Calculated properties

Task: estimate the DFT (PBEsol) result for rhombohedral Pd3Cu2 intermetallic (#166).
Answer: D_calc 11.06 g/cm³, average nearest-neighbor distance 2.570 angstrom, a-axis lattice constant 2.687 angstrom, unit-cell edge length c 32.16 angstrom and mean distance between the palladium site and the 12 closest atoms 2.703 angstrom

Task: estimate the HSE06 hybrid DFT result for pyrite-type SiN2 (uniaxially strained by +2.4% along [001]).
Answer: D_calc 4.246 g/cm³, average nearest-neighbor distance 1.599 angstrom, d_min(N–first shell) 1.459 angstrom, largest N–ligand distance in the first coordination shell 1.459 angstrom and mean strain normal to the load axis -0.351 %

Q: What does GFN1-xTB (tight binding) give for orthorhombic molybdenum cobalt nickel silicide MoCoNi2Si5 (#44)?
A: The average volume per atom is 15.5 Å³/atom.

Q: What does SevenNet-l3i5 (machine-learned potential) give for tetragonal CoPd3Ni4 intermetallic (#123)?
A: The lowest Γ-point phonon frequency excluding acoustic modes (imaginary reported as negative) is 67.26 cm-1.

Task: estimate the HSE06 hybrid DFT result for orthorhombic Ti6Co5Ir intermetallic (#71) (uniaxially strained by +2% along [010]).
Answer: average DOS within approximately ±0.4 eV of the Fermi level 0.387 states/eV per atom, spin polarization around the Fermi energy 57.69 %, largest atomic spin magnetic moment 1.822 μB, total energy per atom referenced to zero strain 3.924 meV per atom and σ_uniaxial (tensile > 0) 4.469 GPa

Task: estimate the DFT (PBEsol) result for LiVOsSn (F-43m).
Answer: average volume per atom 14.6 Å³/atom

Task: estimate the DFT (PBEsol) result for PbZn3SSe3 (Pmm2) (+0.5% uniaxial strain along [010]) (remark: doubtful).
Answer: hole conductivity effective mass (directional harmonic mean) 0.452 m₀

Task: estimate the DFT-LDA result for tetragonal calcium magnesium phosphide CaMg2P2 (#139).
Answer: hole conductivity effective mass (directional harmonic mean) 0.439 m₀

Q: What does vdW-DF-cx give for tetragonal strontium lead tin telluride SrPb2SnTe4 (#123)?
A: The CBM effective mass is 0.13 m₀.

Task: estimate the DFT (PBEsol) result for orthorhombic barium strontium copper phosphide BaSrCuP2 (#36).
Answer: average volume per atom 26.2 Å³/atom

Task: estimate the PBE0 result for MgZrF6 (P4/mmm) (+1.6% biaxial strain in the (001) plane).
Answer: average volume per atom 17.3 Å³/atom

Task: estimate the r2SCAN meta-GGA result for monoclinic AgCu4NiAl2 intermetallic (#6).
Answer: theoretical band gap 0.00 eV

Q: What does DFT (PBEsol) give for tetragonal MgFePd6 intermetallic (#123) ((001)-plane biaxial strain: -1%)?
A: The a-axis lattice constant is 3.827 angstrom, the unit-cell edge length c is 7.815 angstrom, the D_calc is 10.43 g/cm³, the average nearest-neighbor distance is 2.693 angstrom, the d_min(Pd–first shell) is 2.688 angstrom and the largest Pd–ligand distance in the first coordination shell is 2.782 angstrom.

Q: What does r2SCAN+D3(BJ) give for α-CF4 (C2/c) (+1.5% biaxial strain in the (001) plane)?
A: The theoretical band gap is 10.42 eV.

Task: estimate the MGGAC result for MnFe4Pd2Ni (P4/mmm).
Answer: average DOS within approximately ±0.2 eV of the Fermi level 0.638 states/eV per atom, spin polarization around the Fermi energy -59.78 % and largest atomic spin magnetic moment 3.640 μB

Task: estimate the r2SCAN meta-GGA result for NiTe2 (Pa-3).
Answer: D_calc 7.965 g/cm³, average nearest-neighbor distance 2.638 angstrom, a-axis lattice constant 6.397 angstrom and mean distance between the nickel site and the 6 closest atoms 2.638 angstrom
When it is measured, a = 6.374 Å (pyrite, synthesized under high pressure). When NiTe2 (CdI2 type, P-3m1) is measured, the density is 7.65 g/cm³ (powder, pycnometric density, pycnometry).

Task: estimate the HSE06 hybrid DFT result for tetragonal Fe3Pt intermetallic (#123).
Answer: average DOS within approximately ±0.2 eV of the Fermi level 0.331 states/eV per atom, spin polarization around the Fermi energy -32.95 % and largest atomic spin magnetic moment 3.280 μB
In experiments on Fe3Pt (Pm-3m), the ordered moment is 2.7 μB (for Fe).

Q: What does DFT (PBEsol) give for MgBeMn4Se6 (P3m1)?
A: The net spin moment is 1.64 Bohr magnetons per atom.

Task: estimate the DD-r2SCANH result for tetragonal silver indium selenide AgInSe2 (#84).
Answer: theoretical direct band gap 4.338 eV
In experiments on AgInSe2 (chalcopyrite, I-42d), the band gap is 1.24 eV (direct).

Q: What does DFT-LDA give for tetragonal CsTlTcFCl5 (#105) (remark: doubtful: it includes the strain energy of another functional's geometry)?
A: The ΔEf is -1.55 eV atom⁻¹.

Task: estimate the SevenNet-l3i5 (machine-learned potential) result for trigonal V2Fe intermetallic (#164).
Answer: arithmetic mean of the Voigt and Reuss shear moduli 55.52 GPa, Hill-averaged Young's modulus 147.5 GPa, stiffness matrix element C11 265.6 GPa, stiffness matrix element C12 149.7 GPa, stiffness matrix element C13 79.18 GPa and stiffness matrix element C33 186.0 GPa

Q: What does r2SCAN meta-GGA give for KRhF6 (R-3) (+1% biaxial strain in the (10-10) plane)?
A: The largest atomic spin magnetic moment is 1.260 μB, the total energy per atom referenced to zero strain is -0.348 meV per atom and the average in-plane normal stress (+ tensile, − compressive) is 0.332 GPa.

Q: What does MACE-MPA-0+D3(BJ) (machine-learned potential) give for rhombohedral magnesium zinc oxide Mg4Zn3O7 (#166) ((0001)-plane biaxial strain: -2%)?
A: The total energy per atom referenced to zero strain is 8.748 meV per atom and the average in-plane normal stress (+ tensile, − compressive) is -7.442 GPa.

Q: What does DFT-LDA give for rhombohedral calcium nickel chloride CaNiCl6 (#148)?
A: The average volume per atom is 20.8 Å³/atom.